First-principles data

Within GGA-PBE, Al4P3As (Cm) (-3.6% uniaxial strain along [010], other dimensions held) is found to have a computed E_gap of 1.16 eV.
As₂P₅Br₃ (Cm, monoclinic) was studied in PBE+D3(BJ) (remark: doubtful), where its average DOS within approximately ±0.2 eV of the Fermi level equals 0.278 states/eV per atom.
CoNi2Si6 (Immm) (-1.6% biaxial strain in the (001) plane) was studied in LDA, where its cell parameter a equals 3.699 Å, its unit-cell parameter b equals 5.237 Å, its unit-cell edge length c equals 11.40 Å, its density ρ equals 5.185 g/cm^3, its nearest-neighbor distance averaged over all atoms equals 2.275 Å and its minimum first-shell distance around Ni equals 2.279 Å.
TiMoN2 (R-3m) was studied in PET-OMat-S (machine-learned potential), where its lowest Γ-point phonon frequency excluding acoustic modes (imaginary reported as negative) equals -122.7 cm^-1.
Within optB88-vdW, HfSi3O8 (C2) (on the lattice of GeSi3O8) is found to have a computed E_gap of 5.29 eV.
Ga₄P₃Sb (Amm2, orthorhombic) was studied in RPBE, where its average volume per atom equals 24.2 Å³ per atom.
Within SevenNet-0 (machine-learned potential), Ag2PtGa (F-43m) (remark: without LO-TO splitting) is found to have a top zone-centre optical mode of 147 cm^-1.
Within optB88-vdW, PbSiN2 (P3m1) is found to have an average volume per atom of 15.7 Å³ per atom.
GeSi₅N₈ (Pm, monoclinic) ((010)-plane biaxial strain: -3%) was studied in PET-OMAD-S (machine-learned potential), where its average volume per atom equals 10.3 Å³ per atom.
Within PBE+D3(BJ), Al₃As₂Sb (I4̄m2, tetragonal) (-0.75% strain applied along the [001] axis) (remark: doubtful) is found to have an electron band mass of 0.15 m_0.
Within HSE06@PBE, a sheet of HfPt2SSe5 (remark: doubtful) is found to have an electron affinity of 4.57 eV.
Sc3AlN4 (P4/mmm) was studied in HSEsol, where its computed smallest direct gap equals 1.084 eV.
MnCdSe₂ (R3̄m, rhombohedral) (+0.75% strain applied along the [0001] axis) was studied in MACE-MPA-0 (machine-learned potential), where its ΔE vs. the undeformed cell equals 0.254 meV/atom and its uniaxial tensile stress (negative in compression) equals 0.492 GPa.
V₂MoHfO₈ (P2, monoclinic) was studied in CHGNet 0.3.0 (machine-learned potential), where its lowest Γ-point phonon frequency excluding acoustic modes (imaginary reported as negative) equals -181.3 cm^-1.
AgPd₂ (Cmcm, orthorhombic) (pressure: 8 GPa) was studied in r2SCAN+rVV10, where its computed E_gap equals 0.00 eV.
Within PBE+D3(BJ), W₄SeTe₇ (Pm, monoclinic) is found to have an average DOS within approximately ±0.4 eV of the Fermi level of 0.285 states/eV per atom.
AlGa₅N₆ (R3, rhombohedral) (+1.6% strain applied along the [0001] axis) was studied in PBE+D3, where its hole conductivity effective mass (directional harmonic mean) equals 0.459 m_0.
Within WC, HgPbSSe (R3m, rhombohedral) is found to have a computed E_gap of 0.42 eV.
PbSi₅Ge₄C₂ (Cm, monoclinic) ((001)-plane biaxial strain: +1%) was studied in SCAN, where its average DOS within approximately ±0.4 eV of the Fermi level equals 0.091 states/eV per atom.
Within MEAM (force field), AlNi (R3̄m, rhombohedral) ((0001)-plane biaxial strain: +4.5%) is found to have a ΔE vs. the undeformed cell of 16.08 meV/atom and an average in-plane stress (tensile positive) of 4.444 GPa.
Ga₆NP₅ (C222, orthorhombic) ((001)-plane biaxial strain: +1.2%) was studied in GGA-PBE, where its average volume per atom equals 19.3 Å³ per atom.
Within MACE-MPA-0+D3(BJ) (machine-learned potential), Sc₂SrB₂O₇ (R32, rhombohedral) is found to have a lowest Γ-point phonon frequency excluding acoustic modes (imaginary reported as negative) of 31.41 cm^-1.
PdPt₃Ge₂Si₂ (Pm, monoclinic) (+1.6% strain applied along the [100] axis) was studied in PET-OMAD-S (machine-learned potential), where its average volume per atom equals 15.5 Å³ per atom.
Within PET-OMat-S (machine-learned potential), PdPtK₄C₄ (P3̄m1, trigonal) is found to have an average volume per atom of 24.6 Å³ per atom.
Within GGA-PBEsol, MgB₂SnO₆ (R3̄, rhombohedral) is found to have an average volume per atom of 9.6 Å³ per atom. Experiment gives it a volume of 9.55 Å³/atom (diffraction).
CdHgCs₄Te₂ (R3̄m, rhombohedral) (+2% biaxial strain parallel to (0001), zero out-of-plane strain) was studied in GGA-PBE, where its computed smallest direct gap equals 1.789 eV.
Within GGA-PBE, AlGaAs₂ (P3m1, trigonal) (cell parameters taken from GaAlP₂) is found to have a hole conductivity effective mass (directional harmonic mean) of 0.228 m_0.
A free-standing 2D crystal of VO₂ was studied in GGA-PBE (remark: without LO-TO splitting), where its top zone-centre optical mode equals 618 cm^-1.
Al6Se7 (P21/m) (on the lattice of In6Se7) was studied in GGA-PBE, where its hole conductivity effective mass (directional harmonic mean) equals 0.957 m_0.
Pb2OF2 (C2/m) (on the lattice of Sn2OF2) was studied in r2SCAN+rVV10, where its electron band mass equals 0.53 m_0.
Within LAK, Hf₂Mg₃O₇ (Cmc2₁, orthorhombic) is found to have an electron band mass of 0.46 m_0.
Within RPBE, zinc-blende SiGe is found to have a G_Hill of 55.89 GPa, a Young's modulus (Voigt–Reuss–Hill average) of 132.6 GPa, an elastic stiffness coefficient c11 of 126.5 GPa and an elastic stiffness coefficient c44 of 67.64 GPa.